DFT results

Compound & Space group & System & Functional & Remark & Result & experiment \\
\hline
MoSi2-type Hf$_{2}$Cu & I4/mmm & - & GGA-PBE & - & atomic volume 18.9 Å³/atom & volume = 18.64 Å³/atom (diffraction) \\
Al$_2$GaInN$_4$ & P$\bar{4}$m2 & - & GGA-PBE & - & Voigt–Reuss–Hill shear modulus 91.78 GPa; isotropic Young's modulus in the Voigt–Reuss–Hill (VRH) scheme 232.9 GPa; stiffness matrix element C11 324.6 GPa; stiffness matrix element C12 48.55 GPa; stiffness matrix element C13 131.9 GPa & - \\
MoIr$_{2}$B$_{4}$ & Immm & - & MACE-MPA-0 (machine-learned potential) & doubtful: it relaxed to a cell whose proportions differ from the given one's by over 8% & minimum optical phonon frequency ω$_{min}$ at the Γ point (imaginary modes negative) -102.7 cm⁻¹ & - \\
Mg$_{2}$AsCl & P3m1 & - & MACE-MPA-0+D3(BJ) (machine-learned potential) & - & atomic volume 22.7 Å³/atom & - \\
RhCu & P-6m2 & - & GGA-PBEsol & - & atomic volume 12.7 Å³/atom & - \\
CdCl2 & R-3m & +1% biaxial strain in the (0001) plane & PBE+D3 & - & elastic strain energy 0.803 meV per atom; average in-plane stress (tensile positive) 0.661 GPa & - \\
Fe2Co2PtNi7 & Pmm2 & +4.5% biaxial strain in the (001) plane, other dimensions held & GGA-PBE & - & density of states within about 0.4 eV of the Fermi energy 1.127 states/eV per atom; spin polarization P close to the Fermi level -62.86 %; largest atomic spin magnetic moment 2.918 μB; elastic strain energy 53.41 meV per atom; average in-plane stress (tensile positive) 15.02 GPa & - \\
W7Re & P-4m2 & - & PET-MAD-S 1.6 (machine-learned potential) & - & minimum optical phonon frequency ω$_{min}$ at the Γ point (imaginary modes negative) 96.34 cm⁻¹ & - \\
Si$_{3}$Ge$_{5}$ & Pmm2 & -0.75% equibiaxial strain in (100) & GFN1-xTB (tight binding) & - & minimum optical phonon frequency ω$_{min}$ at the Γ point (imaginary modes negative) 66.11 cm⁻¹ & - \\
Li$_{6}$SiMoO$_{8}$ & Pm & - & PET-OMAD-S (machine-learned potential) & - & minimum optical phonon frequency ω$_{min}$ at the Γ point (imaginary modes negative) 131.9 cm⁻¹ & - \\
Mg$_{3}$HgS$_{2}$Se$_{2}$ & Cm & - & GGA-PBEsol & - & calculated bandgap energy 1.22 eV & - \\
Ta$_{3}$W$_{3}$C$_{2}$N & P3 & - & SevenNet-l3i5 (machine-learned potential) & - & compression modulus 246 GPa & - \\